Calculated properties

Calculations on Ru2RhAl (space group P4/mmm) with LDA yield an elastic stiffness constant C13 of 225.2 GPa, an elastic stiffness constant C33 of 384.7 GPa, an elastic stiffness constant C44 of 153.1 GPa, a Poisson's ratio (Voigt–Reuss–Hill average) of 0.356, a longitudinal wave speed cL in a polycrystal of 6.114 km s⁻¹ and a vt (polycrystal) of 2.890 km s⁻¹.

Calculations on NaLaSn2O6 (space group P4/mmm) with PBEsol yield a formation energy of -2.19 eV per atom.

Calculations on SnPtO4 (space group P2/m) with DD-RSH-CAM yield a theoretical Eg of 2.18 eV.

Calculations on SrBa2YTe4 (space group P2/m) with r2SCAN yield a ΘD (elastic) of 204.7 K.

Calculations on CrMn2Fe (space group Fm-3m) with LDA (VWN) (remark: doubtful) yield a density of states N(E) averaged over approximately EF ± 0.2 eV of 1.223 states/eV per atom, a mean carrier speed at the Fermi energy of 1.956 10⁵ m/s, a DOS spin polarization near EF of 45.01 % and a largest atomic spin magnetic moment of 2.070 μB.

Calculations on ordered W0.625Mo0.375 (space group P4/mmm) with MS-B86bl (remark: doubtful) yield a density of states N(E) averaged over approximately EF ± 0.2 eV of 0.438 states/eV per atom.

With r2SCAN, we obtain for PdCu6Ge (space group P-6m2) a unit-cell edge length a of 5.202 Å, a cell parameter along the c axis of 4.231 Å, a ρ of 9.386 g/cc and a mean nearest-neighbour distance of 2.566 Å.

As measured, CdTe (F-43m) has a volume of 34.01 Å³/atom (diffraction). With r2SCAN, we obtain for cinnabar-type CdTe a mean atomic volume of 31.2 Å^3/atom.

With N12, we obtain for CoNi3Mn2 (space group P3m1) (remark: doubtful: it includes the strain energy of another functional's geometry) a formation energy of 0.01 eV per atom.

Calculations on C7H3AtN4 (space group P2_1) (at 1.5 GPa) with r2SCAN+D4 yield a mh* (harmonic average over directions) of 1.059 m_0.

Calculations on Fe2Pd6CuAg (space group Cm) with PBEsol yield a density of states N(E) averaged over approximately EF ± 0.2 eV of 0.703 states/eV per atom, a DOS spin polarization near EF of -42.21 % and a largest atomic spin magnetic moment of 3.002 μB.

With mTASK, we obtain for BTe (space group Fmm2) (remark: doubtful) a me* of 0.37 m_0.